- TaWS<sub>2</sub>Se<sub>2</sub> (P3m1): PBE+D3(BJ) lattice parameter a 3.290 angstrom, cell parameter along the c axis 12.36 angstrom, ρ<sub>calc</sub> 8.416 g cm⁻³, average nearest-neighbor distance ⟨d<sub>NN</sub>⟩ 2.480 angstrom
- Cu2ZnGeTe4 (I-42m): DFT (PBEsol) lattice parameter a 5.990 angstrom, cell parameter along the c axis 11.86 angstrom, ρ<sub>calc</sub> 6.054 g cm⁻³, average nearest-neighbor distance ⟨d<sub>NN</sub>⟩ 2.556 angstrom, minimum first-shell distance around Te 2.526 angstrom, d<sub>max</sub> from Te to its first coordination shell 2.646 angstrom [experiment: a = 5.954 Å (reported as stannite, Cu/Zn disorder likely, X-ray diffraction), density = 6.067 g/cm³ (stannite, 300 K, X-ray)]
- Mo<sub>4</sub>Mn<sub>2</sub>InO<sub>17</sub> (P-3m1): PBE+U lattice parameter a 5.537 angstrom, cell parameter along the c axis 14.24 angstrom
- Si2SnGe (P-4m2): DFT (r2SCAN) lattice parameter a 4.080 angstrom, cell parameter along the c axis 5.807 angstrom, ρ<sub>calc</sub> 4.252 g cm⁻³, average nearest-neighbor distance ⟨d<sub>NN</sub>⟩ 2.474 angstrom
- ordered W<sub>0.5</sub>Mo<sub>0.5</sub>N (C2/m), under uniaxial strain of +1% in the [010] direction: DFT (PBE) lattice parameter a 12.47 angstrom, lattice parameter b 2.883 angstrom, cell parameter along the c axis 7.564 angstrom, ρ<sub>calc</sub> 12.55 g cm⁻³, average nearest-neighbor distance ⟨d<sub>NN</sub>⟩ 2.175 angstrom, minimum first-shell distance around W 2.158 angstrom
- HgSiN2 (P3m1), +2.4% biaxial strain in the (11-20) plane: DFT (PBE) lattice parameter a 3.176 angstrom, cell parameter along the c axis 6.102 angstrom, ρ<sub>calc</sub> 8.174 g cm⁻³, average nearest-neighbor distance ⟨d<sub>NN</sub>⟩ 1.868 angstrom, minimum first-shell distance around Si 1.652 angstrom, d<sub>max</sub> from Si to its first coordination shell 1.652 angstrom
- MgCr<sub>6</sub>Al<sub>2</sub>GaAs<sub>3</sub> (P-6m2), -0.5% (0001) biaxial strain: DFT (PBE) lattice parameter a 4.977 angstrom, cell parameter along the c axis 8.498 angstrom, ρ<sub>calc</sub> 6.236 g cm⁻³, average nearest-neighbor distance ⟨d<sub>NN</sub>⟩ 2.546 angstrom, minimum first-shell distance around Mg 2.841 angstrom, d<sub>max</sub> from Mg to its first coordination shell 3.253 angstrom
- Mg<sub>4</sub>CBr<sub>4</sub> (I4/mmm), at p = 3 GPa: DFT (r2SCAN) lattice parameter a 4.688 angstrom, cell parameter along the c axis 15.53 angstrom, ρ<sub>calc</sub> 4.174 g cm⁻³, average nearest-neighbor distance ⟨d<sub>NN</sub>⟩ 2.537 angstrom, minimum first-shell distance around Br 2.835 angstrom, d<sub>max</sub> from Br to its first coordination shell 2.850 angstrom
- MgCu<sub>3</sub>O<sub>4</sub> (P-43m): DFT (PBE) lattice parameter a 4.560 angstrom, ρ<sub>calc</sub> 4.885 g cm⁻³, average nearest-neighbor distance ⟨d<sub>NN</sub>⟩ 1.973 angstrom, minimum first-shell distance around O 1.971 angstrom, d<sub>max</sub> from O to its first coordination shell 1.984 angstrom
- Zn4SbB3O10 (Cm): DFT (PBE) lattice parameter a 8.001 angstrom, lattice parameter b 16.38 angstrom, cell parameter along the c axis 3.405 angstrom, ρ<sub>calc</sub> 4.436 g cm⁻³, average nearest-neighbor distance ⟨d<sub>NN</sub>⟩ 1.584 angstrom, interaxial angle β in the conventional cell 105.1 degrees
- Cu<sub>2</sub>NF (P-4m2): DFT (PBE) lattice parameter a 2.941 angstrom, cell parameter along the c axis 5.603 angstrom, ρ<sub>calc</sub> 5.486 g cm⁻³, average nearest-neighbor distance ⟨d<sub>NN</sub>⟩ 1.961 angstrom, minimum first-shell distance around Cu 1.885 angstrom, d<sub>max</sub> from Cu to its first coordination shell 1.885 angstrom
- Pr<sub>2</sub>Mn<sub>3</sub>CoGe<sub>4</sub> (P-4m2): DFT (PBE) lattice parameter a 4.033 angstrom, cell parameter along the c axis 10.88 angstrom
- WSe2, sheet, +1.5% uniaxial strain in its plane, at right angles to a shortest lattice vector: DFT (PBEsol) lattice parameter a 3.236 angstrom, lattice parameter b 5.965 angstrom, average nearest-neighbor distance ⟨d<sub>NN</sub>⟩ 2.535 angstrom, thickness d from the bottommost to the topmost atom 3.755 angstrom, minimum first-shell distance around W 2.503 angstrom, d<sub>max</sub> from W to its first coordination shell 2.785 angstrom
- Ba2TiSnO6 (P4mm), +2% biaxial strain in the (001) plane: DFT (PBE) lattice parameter a 5.898 angstrom, cell parameter along the c axis 4.145 angstrom, ρ<sub>calc</sub> 6.188 g cm⁻³, average nearest-neighbor distance ⟨d<sub>NN</sub>⟩ 2.169 angstrom, minimum first-shell distance around Ba 2.898 angstrom, d<sub>max</sub> from Ba to its first coordination shell 2.983 angstrom
- NaLaTi<sub>2</sub>O<sub>6</sub> (P4/mmm), under uniaxial strain of -1.2% in the [010] direction: DFT (PBEsol) lattice parameter a 3.839 angstrom, cell parameter along the c axis 7.828 angstrom, ρ<sub>calc</sub> 5.091 g cm⁻³, average nearest-neighbor distance ⟨d<sub>NN</sub>⟩ 2.074 angstrom, minimum first-shell distance around La 2.642 angstrom, d<sub>max</sub> from La to its first coordination shell 2.737 angstrom
- Al2NP (P-4m2): DFT (PBE) lattice parameter a 3.503 angstrom, cell parameter along the c axis 4.915 angstrom, ρ<sub>calc</sub> 2.725 g cm⁻³, average nearest-neighbor distance ⟨d<sub>NN</sub>⟩ 2.075 angstrom, minimum first-shell distance around N 1.999 angstrom, d<sub>max</sub> from N to its first coordination shell 1.999 angstrom
- In2Ga2AlP5 (Cm): DFT (PBEsol) lattice parameter a 13.18 angstrom, lattice parameter b 3.966 angstrom, cell parameter along the c axis 9.725 angstrom, ρ<sub>calc</sub> 4.135 g cm⁻³, average nearest-neighbor distance ⟨d<sub>NN</sub>⟩ 2.390 angstrom, interaxial angle β in the conventional cell 119.5 degrees
- TiWCo4 (F-43m): DFT (PBE) lattice parameter a 6.620 angstrom, ρ<sub>calc</sub> 10.70 g cm⁻³, average nearest-neighbor distance ⟨d<sub>NN</sub>⟩ 2.472 angstrom
- Fe<sub>3</sub>NiB<sub>4</sub> (Imm2): DFT (PBEsol) lattice parameter a 2.912 angstrom, lattice parameter b 2.912 angstrom, cell parameter along the c axis 14.66 angstrom, ρ<sub>calc</sub> 7.197 g cm⁻³, average nearest-neighbor distance ⟨d<sub>NN</sub>⟩ 1.947 angstrom
- Sr<sub>2</sub>OCl<sub>2</sub> (Cmmm), at p = 1.5 GPa: DFT (r2SCAN) lattice parameter a 5.004 angstrom, lattice parameter b 13.51 angstrom, cell parameter along the c axis 3.446 angstrom, ρ<sub>calc</sub> 3.737 g cm⁻³, average nearest-neighbor distance ⟨d<sub>NN</sub>⟩ 2.681 angstrom, minimum first-shell distance around O 2.396 angstrom
- TaNbC (P-3m1): DFT (PBE) lattice parameter a 3.131 angstrom, cell parameter along the c axis 9.945 angstrom, ρ<sub>calc</sub> 11.24 g cm⁻³, average nearest-neighbor distance ⟨d<sub>NN</sub>⟩ 2.196 angstrom, minimum first-shell distance around C 2.192 angstrom, d<sub>max</sub> from C to its first coordination shell 2.202 angstrom
- demicheleite-(Cl) (BiSCl), +1% (001) biaxial strain: r2SCAN+D3(BJ) lattice parameter a 7.887 angstrom, lattice parameter b 4.028 angstrom, cell parameter along the c axis 9.770 angstrom, ρ<sub>calc</sub> 5.917 g cm⁻³, average nearest-neighbor distance ⟨d<sub>NN</sub>⟩ 2.708 angstrom, minimum first-shell distance around Cl 2.904 angstrom [experiment: BiSCl (Pnma): a = 7.751, b = 3.995, c = 9.992 Å (diffraction, on the paper's own axes); unstrained BiSCl (Pnma): density = 6.04 g/cm³ (298 K, X-ray)]
- pyrite-type RuS2 (Pa-3), at 3 GPa: DFT (r2SCAN) lattice parameter a 5.602 angstrom, ρ<sub>calc</sub> 6.241 g cm⁻³, average nearest-neighbor distance ⟨d<sub>NN</sub>⟩ 2.232 angstrom, minimum first-shell distance around Ru 2.348 angstrom, d<sub>max</sub> from Ru to its first coordination shell 2.348 angstrom, relative volume variation -1.588 % [experiment: RuS2 (C2 (pyrite type), Pa-3) at ambient pressure: a = 5.57 Å; RuS2 (laurite, Pa-3) at ambient pressure: density = 6.248 g/cm³ (X-ray density)]
- Ge<sub>2</sub>BiSb<sub>3</sub>Te<sub>8</sub> (Pm): rev-vdW-DF2 lattice parameter a 7.457 angstrom, lattice parameter b 4.294 angstrom, cell parameter along the c axis 14.04 angstrom, ρ<sub>calc</sub> 6.534 g cm⁻³, average nearest-neighbor distance ⟨d<sub>NN</sub>⟩ 2.984 angstrom, interaxial angle β in the conventional cell 100.2 degrees